{"compound": "intermetallic PtNi", "space_group": "R3̄m", "method": "WC", "magnetic moment per atom [μB/atom]": 0.48, "experiment": "PtNi (disordered, Fm-3m): saturation moment per atom 0.25 μB (disordered, vibrating sample magnetometer)"}
{"compound": "Cs₃ScF₆ (cesium hexafluoroscandate)", "space_group": "Fm3̄m", "system": "on the lattice of Cs3TbF6", "method": "DFT (r2SCAN)", "theoretical Eg [eV]": 6.69}
{"compound": "lead cobalt sulfide PbCoS₂", "space_group": "P4/nmm", "method": "PET-OMat-S (machine-learned potential)", "bulk modulus B [GPa]": 61}
{"compound": "SbF₃ (antimony trifluoride)", "space_group": "Ama2", "method": "r2SCAN+rVV10", "remark": "doubtful: it relaxed to a cell whose proportions differ from the given one's by over 8%", "theoretical minimum direct band gap [eV]": 5.450}
{"compound": "crystalline borazine (BNH₂)", "system": "at 1.5 GPa", "method": "HISS", "electron band mass [m_0]": 1.31}
{"compound": "CoAg2Cu3", "space_group": "P3m1", "method": "MS-PBEl", "remark": "doubtful: it includes the strain energy of another functional's geometry", "ΔHf [eV per atom]": 0.18}
{"compound": "C16H30Si2", "space_group": "P-1", "system": "at 1.5 GPa", "method": "rVV10", "remark": "doubtful: the cell isn't fully relaxed", "atomic volume [Å³/atom]": 8.1, "experiment": "C16H30Si2 (P-1) at ambient pressure: volume 9.78 Å³/atom (178 K, diffraction)"}
{"compound": "β-copper gallium oxide", "system": "-2.4% biaxial strain in the (010) plane", "method": "hybrid DFT (HSE06)", "remark": "doubtful", "theoretical minimum direct band gap [eV]": 1.147, "experiment": "unstrained CuGaO2 (Pna21): band gap 1.47 eV (powder, diffuse reflectance absorption edge)"}
{"compound": "Ta₄B₃P", "space_group": "R3̄m", "method": "PET-MAD-S 1.6 (machine-learned potential)", "atomic volume [Å³/atom]": 13.1}
{"compound": "magnesium platinum boride Mg₂Pt₄B", "space_group": "Cmmm", "system": "-3% biaxial strain in the (001) plane", "method": "r2SCAN+SOC", "theoretical Eg [eV]": 0.00}
{"compound": "SrCuAs", "space_group": "P4/nmm", "method": "MS-B86bl", "atomic volume [Å³/atom]": 22.2}
{"compound": "intermetallic Cr₂NiCu", "space_group": "P4/mmm", "method": "DFT (r2SCAN)", "magnetic moment per atom [μB/atom]": 0.00}